Computed values

Calculations on LiCaAlAs2 (space group No. 156) with r2SCAN yield a calculated bandgap of 0.95 eV. With r2SCAN+rVV10, we obtain for CuCr2Se3Cl (space group No. 166) a calculated bandgap of 0.05 eV. Calculations on BaPdIn2 (space group Cmcm) with r2SCAN yield a calculated bandgap of 0.00 eV. With HSEsol, we obtain for RbAu (rubidium auride) (space group No. 225) a calculated bandgap of 2.59 eV. Calculations on NaBC4N4 (space group Fd-3m) with r2SCAN yield a calculated bandgap of 7.06 eV. Calculations on Sc2CI2 (space group No. 72) with r2SCAN+rVV10 yield a calculated bandgap of 1.61 eV. With HSE06, we obtain for CsCu3Se2 (space group No. 15) a calculated bandgap of 3.17 eV. Calculations on Be7O6F2 (space group Cm) with HSE06 yield a calculated bandgap of 8.80 eV. With GW (G0W0@r2SCAN), we obtain for MgSiAs2 (magnesium silicon arsenide) (space group No. 4) (start: r²SCAN) a calculated bandgap of 2.09 eV. Experimentally, MgSiAs2 (I-42d) has a band gap of 1.83 eV. Calculations on CsLiSO4 (lithium cesium sulfate) (space group No. 125) with r2SCAN yield a calculated bandgap of 5.95 eV. With r2SCAN, we obtain for Hf2OsTe2 (space group No. 166) a calculated bandgap of 0.00 eV. With HSE06, we obtain for CsBaF3 (space group R-3) a calculated bandgap of 7.58 eV. Calculations on CsNaCdTe2 (space group No. 119) with DD-RSH-CAM with spin-orbit coupling yield a calculated bandgap of 2.43 eV. Calculations on Ca2FeO3Br (space group No. 129) with r2SCAN+rVV10 yield a calculated bandgap of 1.91 eV. Calculations on TlBiS2 (thallium bismuth sulfide) (space group No. 166) with optB86b-vdW yield a calculated bandgap of 0.36 eV. Measurements on it find a band gap of 0.4 eV. Calculations on Ba2TiPoO6 (space group No. 160) with HSE06 yield a calculated bandgap of 3.79 eV. With HSE06, we obtain for AlHTe (space group R-3) a calculated bandgap of 4.12 eV. Calculations on K2NbI4F2 (space group I4/mmm) with r2SCAN+rVV10 yield a calculated bandgap of 1.68 eV. Calculations on LuTiSbO6 (space group No. 149) with DD-r2SCANH with spin-orbit coupling yield a calculated bandgap of 5.44 eV. Calculations on PtAl2I8 (space group No. 12) with HSE06 yield a calculated bandgap of 2.56 eV. Calculations on BeGeN2 (space group Pna21) with r2SCAN yield a calculated bandgap of 4.07 eV. As measured, BeGeN2 (Pmc21) has a band gap of 4.9 eV (powder, diffuse reflectance). Calculations on Li7Fe9O16 (space group P1) with r2SCAN+U yield a calculated bandgap of 1.63 eV. Calculations on RaAg2SnTe4 (space group No. 23) with HSE06 with spin-orbit coupling yield a calculated bandgap of 0.34 eV. Calculations on Cs2NiSb2 (space group No. 62) with r2SCAN yield a calculated bandgap of 0.82 eV. With HSE06, we obtain for LuOCl (space group P4/nmm) a calculated bandgap of 6.16 eV. Calculations on Cs2Ba(O2)2 (space group No. 122) with HSE06 yield a calculated bandgap of 4.11 eV. Calculations on GdSeS (space group Cmce) with r2SCAN+D3 yield a calculated bandgap of 1.28 eV. With an optimally tuned hybrid with spin-orbit coupling, we obtain for Rb2CuSb (space group No. 63) a calculated bandgap of 2.35 eV. Calculations on PbBe3O4 (space group No. 190) with HSE06 yield a calculated bandgap of 4.43 eV. Calculations on CsAuICl2 (space group No. 139) with HSE06 yield a calculated bandgap of 1.86 eV. With r2SCAN+rVV10, we obtain for K2HgI4 (space group Fd-3m) a calculated bandgap of 2.02 eV. With HSEsol, we obtain for defect chalcopyrite magnesium gallium selenide a calculated bandgap of 2.91 eV. Experiment gives MgGa2Se4 (I-4) a band gap of 2.96 eV (defect chalcopyrite-like, tetragonal, powder, 300 K, UV-Vis-NIR diffuse reflectance).